Simulation summary

Q: What does PBEsol give for Mn2CoSn (space group F-43m) (at 10 GPa) (remark: doubtful)?
A: The mean atomic volume is 12.4 Å³/atom.

Experiment gives unstrained Fe3Ga (Pm-3m) a volume of 12.45 Å³/atom (diffraction).
Q: What does r2SCAN give for L12 Fe$_{3}$Ga (under uniaxial strain of +0.75% in the [111] direction)?
A: The mean atomic volume is 12.3 Å³/atom.

In experiments on SiS2 (I-42d), the volume is 21.34 Å³/atom (diffraction).
Q: What does LDA give for CdI2-type SiS$_{2}$?
A: The mean atomic volume is 17.5 Å³/atom.

Task: estimate the PBEsol result for La$_{4}$SnSe$_{3}$ (space group I4/mmm) (under uniaxial strain of -0.75% in the [110] direction).
Answer: mean atomic volume 29.0 Å³/atom

Task: estimate the r2SCAN result for SrMnAl3 (space group Pm-3m).
Answer: mean atomic volume 20.3 Å³/atom

Q: What does r2SCAN give for Pb2Zn3SeTe4 (space group I4mm)?
A: The mean atomic volume is 28.2 Å³/atom.

Task: estimate the PET-OMAD-S+D3(BJ) (machine-learned potential) result for hexagonal delafossite YCuO$_{2}$ (-2.4% isotropic strain within the (10$\bar{1}$0) plane).
Answer: mean atomic volume 14.3 Å³/atom

Task: estimate the PBEsol result for Ga$_{5}$Al$_{3}$N$_{5}$As$_{3}$ (space group Pm).
Answer: mean atomic volume 15.1 Å³/atom

Measurements on C20H18 (C2) find a volume of 9.16 Å³/atom (130 K, diffraction).
Q: What does HSE06+D3 give for C$_{20}$H$_{18}$ (space group C2)?
A: The mean atomic volume is 9.0 Å³/atom.

As measured, NbIr (P4/mmm) has a volume of 15.67 Å³/atom (diffraction).
Task: estimate the SCAN result for NbIr (space group P4/mmm).
Answer: mean atomic volume 15.5 Å³/atom

Task: estimate the r2SCAN result for Ta$_{3}$NbO$_{10}$ (space group P1).
Answer: mean atomic volume 12.0 Å³/atom

Q: What does SOGGA give for Sc$_{2}$S$_{2}$Te (space group P$\bar{3}$m1)?
A: The mean atomic volume is 21.9 Å³/atom.